Zr9Hf3O4 (R32, rhombohedral) was studied in DFT-r2SCAN, where its elastic shear modulus equals 70.3 GPa, its Young's modulus equals 182 GPa, its negative ratio of transverse to axial strain equals 0.29, its ρ equals 8.30 g cm⁻³, its bulk modulus of elasticity equals 145 GPa and its Ranganathan–Ostoja-Starzewski anisotropy index equals 0.33. cerussite (PbCO3) was studied in DFT-r2SCAN, where its elastic shear modulus equals 22.9 GPa, its Young's modulus equals 61.5 GPa, its negative ratio of transverse to axial strain equals 0.34, its ρ equals 6.58 g cm⁻³, its bulk modulus of elasticity equals 61.3 GPa and its Ranganathan–Ostoja-Starzewski anisotropy index equals 0.56. In experiments on it, the density is 6.55 g/cm³ (cerussite, aragonite type, specific gravity) and the bulk modulus is 63 GPa (powder, high-pressure X-ray diffraction).